crystal & space group & case & measured & functional & remark & result \\
\hline
PbSnSSe & P2/m & +1.6% biaxial strain in the (010) plane & - & r²SCAN & - & unit cell dimension a 7.466 angstrom; b-axis length 4.192 angstrom; c-axis lattice parameter 7.468 angstrom; density 6.585 g cm⁻³; avg. NN distance r_NN 2.990 angstrom; minimum first-shell distance around S 2.974 angstrom \\
CHfNZr & No. 51 & - & - & HISS & - & calculated band gap 0.00 eV \\
alpha-cristobalite GeO2 & - & uniaxial strain ε = +1.5% along [100] & unstrained GeO2 (P42/mnm): volume 9.21 Å³/atom (diffraction) & PBEsol & - & volume 15.0 Å^3/atom \\
Rh2NiSb & I4/mmm & - & - & RPA@PBEsol & doubtful: it includes the strain energy of another functional's geometry & formation energy from the elements -0.28 eV atom⁻¹ \\
CdGaSbTe & No. 160 & - & - & PET-OMAD-S (machine-learned potential) & - & formation energy from the elements -0.23 eV atom⁻¹ \\
Al2NbPt & No. 123 & uniaxial strain ε = -1.5% along [001] & - & SevenNet-l3i5 (machine-learned potential) & - & volume 15.7 Å^3/atom \\
ordered Al0.6Ga0.4P0.2As0.8 & No. 44 & - & - & N12 & - & volume 21.8 Å^3/atom \\
Ti2W3 & No. 166 & - & - & HSE06 & - & formation energy from the elements -0.01 eV atom⁻¹ \\
Ga2O4Sr & No. 4 & at the lattice parameters of SrAl2O4 & - & r²SCAN & - & lowest optical phonon frequency at Γ (imaginary shown as negative) 76.04 cm⁻¹; average ε_∞ 3.212; long-wavelength refractive index n_∞ averaged over polarisation directions 1.792 \\
Bi6O12W & No. 148 & +4.5% [1-100]/[11-20] shear strain & - & PBEsol & - & lowest optical phonon frequency at Γ (imaginary shown as negative) 65.17 cm⁻¹; average ε_∞ 7.173; long-wavelength refractive index n_∞ averaged over polarisation directions 2.678 \\
ordered In0.5Ga0.25Al0.25As & No. 160 & - & - & HSE06 & - & formation energy from the elements -0.43 eV atom⁻¹ \\
InN & No. 216 & +2.4% biaxial strain parallel to (001), zero out-of-plane strain & unstrained InN (zincblende, F-43m): band gap 0.61 eV (direct) & PBEsol & - & calculated band gap 0.00 eV \\
CuPt4 & No. 139 & - & - & r2SCAN+SOC & - & volume 14.6 Å^3/atom \\
chalcopyrite As2GeZn & - & ε_biax = +1.2% in the (110) plane & unstrained As2GeZn (I-42d): volume 22.40 Å³/atom (diffraction) & PET-OMat-S (machine-learned potential) & - & volume 24.0 Å^3/atom \\
InO4Sb & No. 82 & - & - & HSE06 & - & calculated band gap 4.06 eV \\
CaGa3Zn & No. 119 & - & - & BEEF-vdW & - & formation energy from the elements -0.35 eV atom⁻¹ \\
AgAlZr2 & No. 123 & uniaxial strain ε = +0.5% along [110] & - & PET-OMAD-S (machine-learned potential) & - & total energy per atom referenced to zero strain 0.207 meV/atom; uniaxial stress (tension positive) 0.605 GPa \\
ordered Si0.5Sn0.5 & No. 69 & ε_biax = +0.8% in the (010) plane & - & r²SCAN & - & largest Si–ligand distance in the first coordination shell 2.631 angstrom; lattice strain perpendicular to the (010) planes -0.630 % \\
Y6In2GaP3 & C2/m & +0.5% biaxial strain in the (010) plane & - & PET-OMat-S (machine-learned potential) & - & total energy per atom referenced to zero strain 0.410 meV/atom; mean in-plane normal stress in the tension-positive convention 0.519 GPa \\
Ni2Si & No. 225 & at the lattice parameters of Ir2Si & - & PBEsol+DMFT & - & highest long-lived on-site d-electron moment in the paramagnetic (PM) phase 0.090 Bohr magnetons; largest instantaneous d-electron local moment 1.015 Bohr magnetons; QP mass enhancement 1.415 \\
AcBr2I & Cmcm & +2% uniaxial strain along [010] & - & r²SCAN & without LO-TO splitting & highest-frequency Γ mode without LO–TO splitting 145 cm⁻¹ \\
Cu2TeI3Br3 & P1 & - & - & HSE06+D3(BJ) & doubtful: this method may have relaxed the cell to another structure than the given one & formation energy from the elements -0.50 eV atom⁻¹ \\
CoIr2Ni & No. 12 & uniaxial strain ε = +1.5% along [100] & - & MACE-MPA-0 (machine-learned potential) & - & lowest optical phonon frequency at Γ (imaginary shown as negative) 95.57 cm⁻¹ \\
NbSi4Ti4V3 & No. 121 & - & - & SevenNet-l3i5 (machine-learned potential) & - & K_0 166 GPa \\